First-principles data

Calculations on TiPtCu4 (F-43m) with LDA yield a mean atomic volume of 12 Å^3/atom. With LDA, we obtain for Cd₂YBiO₆ (R3, no. 146) a mean atomic volume of 13 Å^3/atom. Measurements on Li3N (P6/mmm) find a volume of 11.36 Å³/atom (diffraction). With PET-OMat-S+D3(BJ) (machine-learned potential), we obtain for beta-lithium nitride (P6₃/mmc, no. 194) a mean atomic volume of 8 Å^3/atom. Experimentally, SrAg2Sn2 (I4/mmm) has a volume of 25.58 Å³/atom (diffraction). Calculations on SrAg2Sn2 (I4/mmm) with PET-OMAD-S (machine-learned potential) yield a mean atomic volume of 25 Å^3/atom. Calculations on V₄Co₄SiGe₃ (P4̄3m, no. 215) (at 16 GPa) with SevenNet-0 (machine-learned potential) yield a mean atomic volume of 13 Å^3/atom. Experiment gives CaLiPb (P-6m2) a volume of 25.73 Å³/atom (293 K, diffraction). Calculations on CaLiPb (I4/mmm, no. 139) with PBEsol yield a mean atomic volume of 26 Å^3/atom. Calculations on Au₂HgGeS₂Se₂ (C2, no. 5) with PET-OMat-S+D3(BJ) (machine-learned potential) yield a mean atomic volume of 24 Å^3/atom. With GFN1-xTB (tight binding), we obtain for SnGeSi (C2/m) (-1.6% biaxial strain in the (100) plane) a mean atomic volume of 25 Å^3/atom. Calculations on As₄O₂Se₃S (P1, no. 1) with rVV10 yield a mean atomic volume of 22 Å^3/atom. Calculations on TiMnRhGe (F-43m) (-1.6% biaxial strain in the (001) plane) with HSE06 yield a mean atomic volume of 13 Å^3/atom. Calculations on Sn₃Te₂Se (R32, no. 155) with HSE06 yield a mean atomic volume of 30 Å^3/atom. Calculations on In₄Co₄BiSb₃ (P4̄3m, no. 215) (+1% uniaxial strain along [110]) with PBEsol yield a mean atomic volume of 20 Å^3/atom. With PBEsol, we obtain for MnTiF6 (R-3) a mean atomic volume of 15 Å^3/atom. With HSE06, we obtain for LiSrP (P-6m2) (+2.4% biaxial strain in the (11-20) plane) a mean atomic volume of 23 Å^3/atom. Experimentally, unstrained Ba2LaRuO6 (P-1) has a volume of 15.59 Å³/atom (diffraction). Calculations on Ba₂LaRuO₆ (P1̄, no. 2) (+1% biaxial strain in the (100) plane) with PBEsol (remark: not the ground state) yield a mean atomic volume of 15 Å^3/atom. Calculations on MgZnPb₂As₄ (I4̄, no. 82) with PET-OMat-S (machine-learned potential) yield a mean atomic volume of 29 Å^3/atom. With SG4, we obtain for CsAlTe2 (I4/mcm) a mean atomic volume of 36 Å^3/atom. Calculations on Sn₅GeSi₃C (Cm, no. 8) with r2SCAN yield a mean atomic volume of 25 Å^3/atom. Calculations on NiCu3Al2 (Cmmm) with PBEsol yield a mean atomic volume of 12 Å^3/atom. Calculations on Ti₆InBi (P6̄m2, no. 187) with MS-PBEl yield a mean atomic volume of 18 Å^3/atom. With rev-vdW-DF2, we obtain for dihafnium sulfide (Hf₂S) (P6₃/mmc, no. 194) (+1.5% biaxial strain in the (0001) plane) a mean atomic volume of 20 Å^3/atom. Calculations on Ta₃Li₂ (I4/mmm, no. 139) with PBEsol yield a mean atomic volume of 17 Å^3/atom. With MS1, we obtain for MgIrRhAl (F-43m) a mean atomic volume of 14 Å^3/atom. Calculations on GaAl₄AsSb₄ (R3m, no. 160) (+1.5% biaxial strain in the (0001) plane) with TM (remark: doubtful: the cell isn't fully relaxed) yield a mean atomic volume of 28 Å^3/atom. Calculations on magnesium selenide (MgSe) (I4̄m2, no. 119) with PBEsol yield a mean atomic volume of 26 Å^3/atom. Calculations on Ga₅AlP₄Sb₂ (Pmm2, no. 25) with PBEsol yield a mean atomic volume of 23 Å^3/atom. With MS-PBEl, we obtain for RbCrS₂ (R3m, no. 160) (-1% biaxial strain in the (10-10) plane) a mean atomic volume of 22 Å^3/atom. With N12-SX, we obtain for NaRbTeSe (P3m1, no. 156) a mean atomic volume of 38 Å^3/atom. With GFN1-xTB (tight binding), we obtain for C5Ge2Si3 (R3m) (remark: doubtful: it relaxed to a cell whose proportions differ from the given one's by over 8%) a mean atomic volume of 12 Å^3/atom. Calculations on PtAu₂In (I4̄m2, no. 119) with mBEEF yield a mean atomic volume of 17 Å^3/atom. With PBEsol, we obtain for Mg₃YZn₄ (P4/mmm, no. 123) a mean atomic volume of 18 Å^3/atom. Calculations on beryllium sulfide (BeS) (P4₂/mnm, no. 136) with TM yield a mean atomic volume of 15 Å^3/atom.